Simulation summary

PbSnSeTe (space group Pmm2), -1.2% biaxial strain in the (001) plane by DFT (r2SCAN) → average volume per atom 31 Å3/atom
rhombohedral PtSnNbTe$_{6}$ (space group #146), -1% isotropic strain within the (0001) plane by HISS → theoretical bandgap 0.0 eV
tetragonal Al$_{5}$CoTa (space group #123) by PBEsol+DMFT → maximum PM-phase persistent d-shell moment 0.009 μ_B, largest instantaneous d-shell magnetic moment 1.287 μ_B, QP mass enhancement 1.050
orthorhombic TaLu$_{2}$N$_{3}$O (space group #71) by MACE-MPA-0 (machine-learned potential) → heat of formation -1.7 eV/atom
3R-NbS$_{2}$ by rVV10 → average volume per atom 20 Å3/atom
C6H10INPbS2 (space group P-1) by HSE06+D3 (remark: doubtful) → CBM effective mass 1.90 m₀
NaCl-type CdSe, -0.75% strain applied along the [001] axis by OFR2 → average volume per atom 22 Å3/atom [observed: unstrained CdSe (P63mc): volume 28.05 Å³/atom (diffraction)]
orthorhombic Cu$_{3}$SeF$_{8}$ (space group #21) by DFT (PBEsol) → net magnetic moment μ 0.1 Bohr magnetons per atom
Mg2AlSbN4 (space group Pmn21), -0.75% uniaxial strain along [001] by hybrid DFT (HSE06) → CBM effective mass 0.26 m₀
Nb3Si2 (space group P4/mbm) by DFT (PBEsol) → average volume per atom 16 Å3/atom
MgHf4TiNi6 (space group Imm2), +1% biaxial strain in the (001) plane, other dimensions held by DFT (r2SCAN) → density of states within about 0.4 eV of the Fermi energy 0.707 states/eV per atom, strain energy 2.721 meV/atom, half-trace of the in-plane stress tensor (compression negative) 3.137 GPa
tetragonal PbZnTe$_{2}$ (space group #123) by optB88-vdW → average volume per atom 30 Å3/atom
hexagonal Zn$_{3}$Cu$_{2}$AuHf$_{3}$ (space group #189) by optB88-vdW → density of states within about 0.2 eV of the Fermi energy 0.664 states/eV per atom
Mn2Fe3Ga3 (space group Pmmm) by DFT (PBEsol) → heat of formation -0.1 eV/atom
tetragonal AlCu$_{3}$Pt$_{4}$ (space group #139), +2% isotropic strain within the (001) plane by DFT (r2SCAN) (remark: doubtful) → half-trace of the in-plane stress tensor (compression negative) 1.997 GPa
trigonal NbSi$_{5}$CGe$_{5}$ (space group #156) by DFT (PBEsol) → heat of formation 0.4 eV/atom
monoclinic Au$_{8}$Fe$_{3}$ (space group #12) by DFT (r2SCAN) → bulk modulus B$_{0}$ 154 GPa
GdPdGa (space group P-62m) by MACE-MPA-0 (machine-learned potential) → Voigt–Reuss–Hill shear modulus 29.85 GPa, isotropic Young's modulus in the Voigt–Reuss–Hill (VRH) scheme 80.08 GPa, stiffness matrix element C11 120.2 GPa, stiffness matrix element C12 58.67 GPa, stiffness matrix element C13 75.38 GPa, stiffness matrix element C33 98.92 GPa
CuPt-ordered GaP$_{0.5}$As$_{0.5}$, at p = 0.5 GPa by DFT (r2SCAN) → theoretical smallest direct gap 1.480 eV [observed: GaP0.5As0.5 (alloy, F-43m): smallest direct gap 2.04 eV (polycrystal, 1e+17 carriers per cm³, 300 K, electroreflectance)]
triclinic C$_{10}$H$_{11}$NTe (space group #2), at p = 1 GPa by HSE06+D3(BJ) → theoretical smallest direct gap 3.716 eV, directional harmonic mean hole mass ⟨1/m$_{h}$*⟩⁻¹ 2.454 m₀
tetragonal AlCu$_{2}$AgTe$_{4}$ (space group #121) by MS-PBEl (remark: doubtful: it includes the strain energy of another functional's geometry) → heat of formation -0.2 eV/atom
cubic InLi$_{2}$Ce (space group #225) by DFT (r2SCAN) → average volume per atom 22 Å3/atom
rhombohedral Cu$_{4}$AgRu$_{2}$ (space group #160), +2.25% isotropic strain within the (0001) plane by DFT (PBEsol) → density of states within about 0.2 eV of the Fermi energy 0.882 states/eV per atom, strain energy 15.23 meV/atom, half-trace of the in-plane stress tensor (compression negative) 8.076 GPa
cubic Ni$_{4}$ZrMg (space group #216) by DFT (PBEsol) → average volume per atom 13 Å3/atom